| Compound | Symmetry | Case | Functional | Remark | Result | measured |
|---|---|---|---|---|---|---|
| GeSi₃O₈ | P312 | - | SevenNet-l3i5 (machine-learned potential) | - | energy relative to the P3 order -0.551 meV/atom | - |
| Na3As-type sodium phosphide | - | - | DFT-LDA | - | volume 21.9 Å³/atom | volume 23.32 Å³/atom (165 K, diffraction) |
| Sr₂ZrRuO₆ | P4/mmm | - | r2SCAN+rVV10 | not the ground state; doubtful | net magnetic moment 0.20 μB/atom | - |
| SrHfTe₆ | - | freestanding sheet | PET-MAD-S 1.6 (machine-learned potential) | - | lowest optical phonon at the zone centre (negative if imaginary) 21.64 cm⁻¹ | - |
| FeSi-type RuSi | P213 | +1.5% biaxial strain in the (001) plane | DFT (PBEsol) | - | volume 13.1 Å³/atom | - |
| InBNSb | P3m1 | - | r2SCAN meta-GGA | - | volume 17.4 Å³/atom | - |
| Ba₃TaTi₂O₉ | P4/mmm | - | SevenNet-l3i5 (machine-learned potential) | - | lowest optical phonon at the zone centre (negative if imaginary) 61.17 cm⁻¹ | - |
| TiRe | Cmmm | - | DFT (PBE) | - | volume 15.2 Å³/atom | TiRe (Pm-3m): volume 15.16 Å³/atom (diffraction) |
| Si₃Sn | P4̄m2 | - | HSE03 | - | theoretical smallest direct gap 0.915 eV | - |
| V₄FeS₈ | F4̄3m | - | WC | - | density of states within about 0.4 eV of the Fermi level 0.617 states/eV per atom; spin polarisation near the Fermi level -16.67 %; largest spin moment on one atom 3.312 μB | - |
| SnSi5 | Imm2 | - | revTPSS | doubtful: the gap is so narrow that the bands may be inverted | mean electron effective mass 0.26 m_e | - |
| Nb₃Ir | Pm3̄n | biaxial ε∥ = -1.2%, (001) plane | r2SCAN meta-GGA | - | volume 16.8 Å³/atom | unstrained Nb3Ir (Pm-3n): volume 16.92 Å³/atom (diffraction) |
| SrBaHf₂O₆ | P4/mmm | uniaxial strain ∥ [110]: -0.5% | DFT-LDA | - | volume 13.7 Å³/atom | - |
| Ta3SnO6 | P63/mcm | - | DFT (PBE) | - | theoretical band gap 0.00 eV | - |
| Co₃PdFe₂ | P3m1 | - | revPBE | - | density of states within about 0.2 eV of the Fermi level 1.014 states/eV per atom; spin polarisation near the Fermi level -69.35 %; largest spin moment on one atom 2.687 μB | - |
| Hg2AuBi | F-43m | at 1.5 GPa | r2SCAN meta-GGA | - | theoretical band gap 0.00 eV | - |
| In₆P₄AsSb | Cm | - | DFT (PBE) | - | volume 28.5 Å³/atom | - |
| HgSiSb₂ | R3m | - | DFT (PBE) | - | density of states within about 0.2 eV of the Fermi level 0.350 states/eV per atom; mean Fermi velocity 4.332 10⁵ m/s | - |
| CdIn2Se2Te2 | C2 | - | HSE06 hybrid DFT | - | theoretical smallest direct gap 1.270 eV | - |
| MgCd₃Zn₃Se₇ | R3m | - | PET-OMat-S (machine-learned potential) | - | bulk modulus 48 GPa | - |
| SnGe₂Si₇ | R3m | - | PET-OMat-S (machine-learned potential) | - | shear modulus (Hill average) 50.23 GPa; Young's modulus (Hill average) 122.5 GPa; elastic constant C11 146.3 GPa; elastic constant C12 38.21 GPa; elastic constant C13 32.04 GPa; elastic constant C33 158.5 GPa | - |
| YYbAl2O6 | P-3m1 | - | r2SCAN meta-GGA | 4f levels left out | hole mass (harmonic mean over directions) 1.162 m_e | - |
| gamma-indium(III) selenide | - | - | PET-OMat-S (machine-learned potential) | - | formation energy -0.54 eV/atom | In2Se3 (phase not stated): formation enthalpy -345.6 kJ/mol (298 K) |
| TaNbMoP₃ | R3 | - | DFT (PBE) | - | resistivity times mean free path, ρλ (along c) 13.67 10⁻¹⁶ Ω m² | - |